Simulation summary

Cd2Si3Se4S4 (P-4) by DFT-r2SCAN => ρ 3.83 g/cm^3, energy relative to the most stable decomposition products 45 meV/atom, energy of cohesion 3.59 eV atom⁻¹
Ga3BN4 (Cm) by DFT-HSE06 => ε_inf 5.14, lowest Γ-point optical vibrational wavenumber -120 1/cm, maximum zone-center phonon frequency with LO-TO splitting 976 1/cm
cubic SrMoO3 (Pm-3m) by DFT-r2SCAN => site magnetic moment (max.) 0.77 Bohr magnetons, μ_0M_s 0.00 T, spin polarization ratio at the Fermi energy (absolute value) 0.00 %, energy of the lowest non-ferromagnetic order relative to the ferromagnetic state -98 meV per magnetic atom
BaCu2S4 (P42/mnm) by DFT-r2SCAN => ΔEf -0.70 eV atom⁻¹
Zn4SbTe2I (I-42m), (211) surface by DFT-r2SCAN => surface energy γ 0.40 J/m2
SrTa2V2O11 (Cc) by r2SCAN+U => compression modulus 65 GPa
CaCu2Ga (P63/mmc), spin-orbit: if heavy by DFT-r2SCAN => electrical resistivity of a square nanowire 8 nm wide at 300 K (r2SCAN, with any SOC correction) 12.5 μΩ cm
Mn3Fe2N3 (I4/mmm) by DFT-r2SCAN => compression modulus 146 GPa
high-temperature cubic Ni3Sn by DFT-r2SCAN => ΔEf -0.08 eV atom⁻¹ [experiment: Ni3Sn (P63/mmc): formation enthalpy = -97.3 kJ/mol (298 K)]
Mg4Pd4GeSb3 (P-43m) by r2SCAN+rVV10 => ρ 6.65 g/cm^3, energy relative to the most stable decomposition products 34 meV/atom, energy of cohesion 3.71 eV atom⁻¹, density of states at the Fermi level 0.34 per eV per atom
GdBiFe2O6 (Pm) by DFT-HSE06 => calculated smallest direct band-gap energy Eg,dir 3.32 eV, calculated Eg^SOC 3.18 eV [experiment: GdBiFe2O6 (alloy, Pnma): band gap = 1.8 eV (UV-vis absorption)]
ordered Nb3Sn0.25Ge0.75 (P-1) by DFT-r2SCAN => ρ 8.37 g/cm^3, energy relative to the most stable decomposition products 73 meV/atom, energy of cohesion 6.03 eV atom⁻¹, density of states at the Fermi level 0.65 per eV per atom